Calculated properties

Pt4Al5In (Cm) by PBEsol -> average DOS within approximately ±0.4 eV of the Fermi level 0.195 states/eV per atom, mixing energy relative to Pt₂In₃ and Pt₂Al₃ in the P-3m1 structure 21.71 meV/atom
(010) AlBMn surface (C2/m, monoclinic), 7.3 Å slab by PBEsol -> magnetic moment per atom 0.3 μ_B/atom
(110) Rh₈Ti surface (I4/mmm, tetragonal), 11.4 Å slab by PET-OMAD-S (machine-learned potential) -> surface formation energy 2.3 J/m^2
chalcopyrite copper aluminum sulfide (I-42d, tetragonal), Bi at the S position, on 1 of 16 sublattice sites by PBEsol (remark: doubtful) -> total magnetic moment per cell 0.105 μ_B, max. atomic spin moment m_s 0.021 μ_B
C₂GeHf₄P (P-6m2, hexagonal) by r2SCAN -> lattice parameter a 3.363 Å, length of lattice vector c 12.68 Å
(110) CoGeSn surface (F-43m, cubic), 18.7 Å slab by rMS-RPBEl (remark: doubtful: the k-mesh, or the interpolation on it, may be too coarse) -> average DOS within approximately ±0.2 eV of the Fermi level 0.586 states/eV per atom
(10-10) Ge₂Ni₃SiTi₃ surface (P-62m, hexagonal), 10.7 Å slab by HSE06 -> work function φ 3.7 eV
(10-10) Ni₂W surface (P6/mmm, hexagonal), 14.0 Å slab by r2SCAN -> average DOS within approximately ±0.2 eV of the Fermi level 0.802 states/eV per atom
VNbMo2O10 (P4mm), neutral O vacancy (next to 1 Mo and 1 Nb), 28-atom cell, from the pure elements by PBEsol (remark: doubtful) -> formation energy 5.0 eV
MoSeTe (Pnnm, orthorhombic), two-dimensional crystal, 1-layer by rVV10 -> electron affinity (EA) 3.9 eV
AgAl (Fd-3m), (001) surface, 10.0 Å film by LDA (remark: doubtful) -> average DOS within approximately ±0.2 eV of the Fermi level 0.385 states/eV per atom
(11-20) BaPtSr surface (P3m1, trigonal), 8.8 Å slab by r2SCAN -> surface formation energy 0.6 J/m^2
AlCuMg₂ (P6₃/mmc, hexagonal) by PBEsol -> lowest ω_opt(Γ) (< 0 if imaginary) 94.25 cm^-1
AsSb₂Sc₄Te (P2/m, monoclinic), Bi at the As position, on 1 of 4 sublattice sites by r2SCAN -> substitution energy 1.4 eV
(100) O₄TiV surface (Pmma, orthorhombic), 7.6 Å slab by HISS -> max. atomic spin moment m_s 0.901 μ_B
(110) N₄V₃W₃ surface (P4mm, tetragonal), 6.1 Å slab by r2SCAN -> surface formation energy 1.9 J/m^2
Al₂Au₃GaTi₃Zn₃ (P-1, triclinic) by PBEsol -> average DOS within approximately ±0.4 eV of the Fermi level 0.591 states/eV per atom, VRH shear modulus G 63.50 GPa, polycrystalline Young's modulus (Hill) 164.8 GPa, maximum zone-centre vibrational frequency of the computational cell 335.5 cm^-1, mixing energy relative to TiAuZnGa and TiAuZnAl in the Pmmm structure 0.145 meV/atom, Poisson's ratio (Hill) 0.297
La2Pd3InGa4 (C222), Pb substituting for Ga (site 1 of 3), 1 in 12 by r2SCAN -> average DOS within approximately ±0.4 eV of the Fermi level 0.507 states/eV per atom
ScOBr (scandium oxybromide) (Pmmn, orthorhombic), two-dimensional crystal, 1-layer by r2SCAN+D3(BJ) -> m_e* 1.11 m₀
L10 CoPt (P4/mmm) by PBEsol -> lattice parameter a 2.658 Å, length of lattice vector c 3.666 Å; vs observed: a = 2.691, c = 3.684 Å (diffraction)
Fe₂Ge₂Th (I4/mmm, tetragonal), In at the Ge position, on 1 of 10 sublattice sites by r2SCAN+rVV10 -> substitution energy 2.0 eV
AsFrK₂ (Fm-3m, cubic), Cs at the K position, on 1 of 16 sublattice sites by PBEsol -> substitution energy 0.1 eV
Sn3P4 (R-3m), (11-20) surface, 6.1 Å film by r2SCAN+D3(BJ)-ATM -> surface formation energy 0.7 J/m^2
CSc₅Se₄ (I4/m, tetragonal), I at the Se position, on 1 of 12 sublattice sites by PET-OMAD-S (machine-learned potential) -> substitution energy 2.2 eV